Calculated properties

Within r²SCAN's bands with HSE06's correction to the gap (with spin-orbit coupling), B3 MgTe (temperature: 600, carriers: electrons, doping: 19) is found to have a theoretical E_gap with SO coupling of 3.07 eV. In the lab, MgTe (F-43m) shows a band gap of 3.6 eV.
Within r2SCAN meta-GGA, Zr₅S₇ (P1̄) is found to have a bulk modulus B0 of 87 GPa.
Ga₄HgSb₄Te (Cm) (temperature: 300) was studied in Boltzmann equation in r²SCAN+rVV10, where its direction-averaged lattice contribution to the thermal conductivity at room temperature from Boltzmann transport theory at the r2SCAN level equals 2.95 W/m-K, its minimum principal component of κph(300 K) from the BTE at the r²SCAN level equals 2.16 W/m-K, its r2SCAN Boltzmann-transport lattice thermal conductivity anisotropy (highest/lowest direction) at room temperature equals 1.93, its mean fractional phonon linewidth at room temperature from r²SCAN Boltzmann transport calculations equals 1.37 % and its coherence fraction κC/(κP + κC) at room temperature from r2SCAN BTE calculations equals 2.91 %.
Within DD-r²SCANH with spin-orbit coupling, beta-ZnP₂ (P2₁/c) is found to have a difference between the lowest direct and fundamental band gaps (E_dir − Eg) in DD-r2SCANH of 0.00 eV.
InAsSe (Pnma) (temperature: 600, bands: hse06, doping: 19) was studied in Boltzmann transport at a constant relaxation time (r²SCAN's bands fitted to HSE06's, with spin-orbit coupling), where its thermopower at 600 K for 10¹⁹ cm⁻³ hole doping within the constant scattering time approximation equals 435 μV K⁻¹, its hole inertial (conductivity) effective mass at 600 K for p = 10¹⁹ cm⁻³ equals 0.72 mₑ, its Fermi surface complexity factor at a hole concentration of 10¹⁹ cm⁻³ and 600 K equals 2.9, its p-type PF_max (600 K, τ = 10 fs) equals 28.3 μW/(cm K²), its (S²σ)_max for hole doping along the highest-PF axis (CRTA, τ = 10 fs, T = 600 K) equals 52.9 μW/(cm K²) and its ratio of the maximum p-type power factor along the best axis to the worst-axis power factor at the same carrier concentration and 600 K equals 6.2.
Within r2SCAN meta-GGA, InPtSc (P6̄2m) is found to have a mean atomic volume of 19.4 Å^3/atom.
Within r2SCAN meta-GGA, Ni₇Fe₅ (P4/mmm) is found to have a mean atomic volume of 11.1 Å^3/atom.
Pd₂NiCa₂ (Cmce) was studied in r²SCAN with the coupling to phonons, where its linear specific heat coefficient at the r2SCAN level equals 5.18 mJ/(mol K²).